Computed values

CdCN2 (R-3m) | PET-OMat-S (machine-learned potential) | average volume per atom 13.7 Å³ per atom; vs observed: volume = 13.10 Å³/atom (diffraction)
BN (F-43m), at 2 GPa | GFN1-xTB (tight binding) | harmonic mean of the directional hole effective masses 0.742 m_e